First-principles data

According to HSE06+D3, triclinic C30H20 (P-1) (at 2 gigapascals) has a lattice constant a of 8.983 Å, a lattice constant c of 10.52 Å, a density of 1.450 g/cm³, a mean distance to the nearest neighbour of 1.143 Å, a shortest distance from H to its first shell of neighbours of 1.078 Å and a longest distance from H to its first shell of neighbours of 1.084 Å.
According to HSE06+D3, InGa7Se5S3 (P3m1) (-1.5% biaxial strain in the (0001) plane) has a lattice constant a of 3.673 Å, a lattice constant c of 32.71 Å, a density of 4.754 g/cm³, a mean distance to the nearest neighbour of 2.418 Å, a shortest distance from Ga to its first shell of neighbours of 2.356 Å and a longest distance from Ga to its first shell of neighbours of 2.619 Å.
At the r2SCAN level, tetragonal NiBiNO (P4/nmm) (at 12 gigapascals) shows a lattice constant a of 3.668 Å, a lattice constant c of 7.310 Å, a density of 10.05 g/cm³, a mean distance to the nearest neighbour of 2.099 Å, a shortest distance from Bi to its first shell of neighbours of 2.255 Å and a longest distance from Bi to its first shell of neighbours of 2.255 Å.
At the PBEsol level, rhombohedral GdCuSTe (R-3m) (-1% strain applied along the [0001] axis) shows a lattice constant a of 4.393 Å, a lattice constant c of 33.01 Å, a density of 6.871 g/cm³, a mean distance to the nearest neighbour of 2.643 Å, a shortest distance from S to its first shell of neighbours of 2.663 Å and a longest distance from S to its first shell of neighbours of 2.796 Å.
At the r2SCAN level, tetragonal Cd6LaSc (P4/mmm) (+1.6% equibiaxial strain in (001)) shows a lattice constant a of 5.104 Å, a lattice constant c of 7.121 Å, a density of 7.684 g/cm³, a mean distance to the nearest neighbour of 3.069 Å, a shortest distance from La to its first shell of neighbours of 3.204 Å and a longest distance from La to its first shell of neighbours of 3.609 Å.
According to r2SCAN, orthorhombic TaVIr10 (Imm2) has a lattice constant a of 8.267 Å, a lattice constant b of 8.763 Å, a lattice constant c of 4.776 Å, a density of 20.68 g/cm³, a mean distance to the nearest neighbour of 2.681 Å and a shortest distance from Ta to its first shell of neighbours of 2.736 Å.
At the r2SCAN level, trigonal ScInAlN3 (P3m1) (-2.4% strain applied along the [0001] axis) shows a lattice constant a of 3.423 Å, a lattice constant c of 15.81 Å, a density of 4.738 g/cm³, a mean distance to the nearest neighbour of 2.006 Å, a shortest distance from In to its first shell of neighbours of 2.105 Å and a longest distance from In to its first shell of neighbours of 2.211 Å.
At the r2SCAN level, cubic V6RuCo (Pm-3) shows a lattice constant a of 4.691 Å, a density of 7.493 g/cm³ and a mean distance to the nearest neighbour of 2.394 Å.
At the r²SCAN+rVV10 level, NiSbSe4 (C2/m) (at 1 GPa) shows a lattice constant a of 11.49 Å, a lattice constant b of 3.670 Å, a lattice constant c of 6.320 Å, a density of 6.292 g/cm³, a mean distance to the nearest neighbour of 2.469 Å and a shortest distance from Se to its first shell of neighbours of 2.414 Å.
At the r2SCAN level, monoclinic BaTi2AlO6 (Cm) (+2% strain applied along the [001] axis) shows a lattice constant a of 9.178 Å, a lattice constant b of 5.585 Å, a lattice constant c of 5.417 Å, a density of 5.253 g/cm³, a mean distance to the nearest neighbour of 1.989 Å and a shortest distance from Ba to its first shell of neighbours of 2.458 Å.
According to PBEsol, Gd2Mn2O7 (C2/m) (-2.4% uniaxial strain along [100]) has a lattice constant a of 6.976 Å, a lattice constant b of 9.179 Å, a lattice constant c of 5.061 Å, a density of 5.616 g/cm³, a mean distance to the nearest neighbour of 1.854 Å and a shortest distance from Gd to its first shell of neighbours of 2.256 Å.
At the HSE06 level, cubic NaBaHgBi (F-43m) (+1% equibiaxial strain in (111)) shows a lattice constant a of 8.183 Å, a density of 6.909 g/cm³, a mean distance to the nearest neighbour of 3.479 Å, a shortest distance from Ba to its first shell of neighbours of 3.529 Å, a longest distance from Ba to its first shell of neighbours of 3.549 Å and a strain normal to the (111) plane of -0.903 %.
In the lab, unstrained TiPt8 (I4/mmm) shows a = 8.312, c = 3.897 Å (diffraction). According to r2SCAN, tetragonal TiPt8 (I4/mmm) (-3% strain applied along the [110] axis) has a lattice constant a of 8.281 Å, a lattice constant c of 3.969 Å, a density of 19.64 g/cm³, a mean distance to the nearest neighbour of 2.707 Å, a shortest distance from Pt to its first shell of neighbours of 2.689 Å and a longest distance from Pt to its first shell of neighbours of 2.879 Å.
At the r2SCAN level, Ba2AgAuIn (Pmmm) shows a lattice constant a of 4.828 Å, a lattice constant b of 6.550 Å, a lattice constant c of 9.883 Å, a density of 7.378 g/cm³ and a mean distance to the nearest neighbour of 3.157 Å.
According to r2SCAN, tetragonal TiNb5Ir2 (P-4m2) has a lattice constant a of 5.127 Å, a lattice constant c of 5.111 Å, a density of 11.08 g/cm³ and a mean distance to the nearest neighbour of 2.630 Å.
At the r2SCAN level, monoclinic Sc5Co (C2/m) (+1% equibiaxial strain in (001)) shows a lattice constant a of 11.20 Å, a lattice constant b of 3.310 Å, a lattice constant c of 7.629 Å, a density of 3.593 g/cm³, a mean distance to the nearest neighbour of 2.776 Å and a shortest distance from Co to its first shell of neighbours of 2.633 Å.
At the HSE06+D3 level, monoclinic C5H8Te3 (C2/c) (at 6 gigapascals) shows a lattice constant a of 10.64 Å, a lattice constant b of 8.059 Å, a lattice constant c of 8.660 Å, a density of 4.144 g/cm³, a mean distance to the nearest neighbour of 1.322 Å and a shortest distance from Te to its first shell of neighbours of 2.019 Å.
According to r²SCAN+rVV10, triclinic PdS6Br2 (P-1) (+1% strain applied along the [001] axis) has a lattice constant a of 4.243 Å, a lattice constant b of 7.247 Å, a lattice constant c of 7.775 Å, a density of 3.579 g/cm³, a mean distance to the nearest neighbour of 2.177 Å and a shortest distance from S to its first shell of neighbours of 2.041 Å.
At the r2SCAN level, rhombohedral Ni2CuSn4 (R-3m) (-1% equibiaxial strain in (0001)) shows a lattice constant a of 4.138 Å, a lattice constant c of 26.14 Å, a density of 8.430 g/cm³, a mean distance to the nearest neighbour of 2.575 Å, a shortest distance from Cu to its first shell of neighbours of 2.514 Å and a longest distance from Cu to its first shell of neighbours of 2.723 Å.
Measurements on HgO (Pnma) find a = 6.613, b = 5.521, c = 3.522 Å (diffraction, on the paper's own axes). Measurements on unstrained HgO (montroydite, orthorhombic, Pnma) find a density of 11.1 g/cm³ (277 K). At the HSE06+D3 level, montroydite (mercury oxide) (Pnma) (-1.6% equibiaxial strain in (010)) shows a lattice constant a of 6.546 Å, a lattice constant b of 5.812 Å, a lattice constant c of 3.566 Å, a density of 10.60 g/cm³, a mean distance to the nearest neighbour of 2.027 Å and a shortest distance from Hg to its first shell of neighbours of 2.027 Å.
At the r²SCAN+D3(BJ) level, monoclinic PNO2F6 (C2/m) (-1% equibiaxial strain in (001)) shows a lattice constant a of 8.477 Å, a lattice constant b of 5.476 Å, a lattice constant c of 4.826 Å, a density of 2.832 g/cm³, a mean distance to the nearest neighbour of 1.472 Å and a shortest distance from F to its first shell of neighbours of 1.612 Å.
According to r2SCAN, Ag3Ru4 (R-3m) (+1% biaxial strain in the (0001) plane) has a lattice constant a of 2.773 Å, a lattice constant c of 48.50 Å, a density of 11.23 g/cm³, a mean distance to the nearest neighbour of 2.639 Å, a shortest distance from Ru to its first shell of neighbours of 2.539 Å and a longest distance from Ru to its first shell of neighbours of 2.919 Å.
At the r2SCAN level, Nb8Fe (Fmmm) (at 4 GPa) shows a lattice constant a of 4.536 Å, a lattice constant b of 9.722 Å, a lattice constant c of 13.66 Å, a density of 8.809 g/cm³, a mean distance to the nearest neighbour of 2.725 Å and a shortest distance from Fe to its first shell of neighbours of 2.727 Å.
According to r2SCAN, orthorhombic Sr3Al2Ge2 (Immm) (-2.25% equibiaxial strain in (100)) has a lattice constant a of 4.268 Å, a lattice constant b of 4.761 Å, a lattice constant c of 18.79 Å, a density of 4.018 g/cm³, a mean distance to the nearest neighbour of 2.867 Å and a shortest distance from Sr to its first shell of neighbours of 3.264 Å.